[GW (G0W0@PBE)] SnSiO4 in Cmmm: calculated band gap Eg = 3.69 eV
[HSE06@PBE] indium phosphide in #166, pressurized to 12 GPa: calculated smallest direct gap = 1.665 eV [measured: InP (F-43m) at ambient pressure: band gap 1.35 eV (300 K)]
[HSE06 hybrid DFT] SnGeO4 in Cmmm, +1.5% biaxial strain in the (010) plane: calculated band gap Eg = 1.94 eV
[DFT-LDA] molybdenum gallium arsenide (MoGaAs) in #107, biaxially strained by +1.6% in the (110) plane, cell otherwise fixed: average DOS within approximately ±0.2 eV of the Fermi level = 0.248 states/eV per atom, Fermi velocity averaged over the Fermi surface = 3.608 10⁵ m/s, energy relative to the unstrained structure = 10.10 meV per atom, average in-plane stress (σxx + σyy)/2 (tensile > 0) = 6.507 GPa
[HSE06 hybrid DFT] In2PAs in #115, pressurized to 1 GPa: calculated band gap Eg = 1.05 eV
[CHGNet 0.3.0 (machine-learned potential)] ZnFeNiO4 in Imma: compression modulus = 97 GPa
[CHGNet 0.3.0 (machine-learned potential)] scandium aluminum nitride (Sc3AlN4) in #65, -1% [001] uniaxial strain: volume = 10.7 Å³ per atom
[r2SCAN+D3(BJ)] Mo3WS6Se2 in #8, +1.5% isotropic strain within the (100) plane: directionally averaged hole effective mass (harmonic mean) = 0.713 m_e, energy relative to the unstrained structure = 6.755 meV per atom, average in-plane stress (σxx + σyy)/2 (tensile > 0) = 3.953 GPa
[GGA-PBE] BaSrHfZrO6 in P2/m, at 6 GPa: volume = 14.1 Å³ per atom
[GW (G0W0@PBE)] AlBN2 in #156, pressurized to 8 GPa: calculated smallest direct gap = 6.935 eV
[RPBE] cobalt ferrite in #227: average DOS within approximately ±0.4 eV of the Fermi level = 0.700 states/eV per atom, spin polarization near EF = -92.56 %, maximum spin magnetic moment on a single atom = 2.225 Bohr magnetons
[RPBE] Ta-Ag compound TaAg in #65, constrained to the WAg lattice: average DOS within approximately ±0.2 eV of the Fermi level = 0.682 states/eV per atom, Fermi velocity averaged over the Fermi surface = 5.796 10⁵ m/s
[GGA-PBEsol] LiNO3 in R-3c (remark: without LO-TO splitting): maximum zone-center phonon frequency (no LO-TO splitting) = 1410 1/cm [measured: highest zone-centre phonon 1385 cm⁻¹ (single crystal, polarized Raman spectroscopy)]
[HSE06 hybrid DFT] diamond-cubic silicon in #227, pressurized to 8 GPa: calculated band gap Eg = 1.03 eV [measured: Si (diamond, Fd-3m) at ambient pressure: band gap 1.14 eV]
[GGA-PBE] SnC in P63mc, +3% uniaxial strain along [1-100]: volume = 16.7 Å³ per atom
[PET-MAD-S 1.6 (machine-learned potential)] NbTaCN in #187, +2% isotropic strain within the (0001) plane: energy relative to the unstrained structure = 14.92 meV per atom, average in-plane stress (σxx + σyy)/2 (tensile > 0) = 10.54 GPa
[PET-OMat-S (machine-learned potential)] thorium bismuth nitride (Th2BiN2) in #139, pressurized to 4 GPa: min. optical phonon freq. at Γ (imag. as negative) = 64.71 1/cm
[vdW-DF-cx] TaFeP2I2 in #187, biaxially strained by +1.6% in the (0001) plane, cell otherwise fixed: average DOS within approximately ±0.2 eV of the Fermi level = 0.675 states/eV per atom, spin polarization near EF = -38.29 %, maximum spin magnetic moment on a single atom = 1.404 Bohr magnetons
[DFT-LDA] rocksalt titanium nitride in #225: volume = 9.1 Å³ per atom [measured: volume 9.51 Å³/atom (diffraction)]
[GW (G0W0@PBE)] Ba2ZrTiO6 in P4/mmm: calculated band gap Eg = 3.09 eV [measured: Ba2ZrTiO6 (alloy, Pm-3m): band gap 3.3 eV (diffuse reflectance)]
[optB88-vdW] MoN in F-43m (remark: doubtful: it includes the strain energy of another functional's geometry): formation enthalpy = -0.43 eV/atom [measured: MoN (phase not stated): formation enthalpy -70 kJ/mol]
[GFN1-xTB (tight binding)] titanium dioxide in #227, +0.75% isotropic strain within the (001) plane: volume = 21.3 Å³ per atom [measured: unstrained TiO2 (P42/mnm): volume 10.41 Å³/atom (diffraction)]
[GGA-PBE] In4PAs2Sb in #38: density = 5.194 g/cm3, average nearest-neighbor distance ⟨dNN⟩ = 2.661 angstrom, lattice parameter along the a axis = 8.816 angstrom, b = 8.841 angstrom, c = 12.50 angstrom
[PET-MAD-S 1.6 (machine-learned potential)] Al2NP in #160, -1% [1-100] uniaxial strain: volume = 14.8 Å³ per atom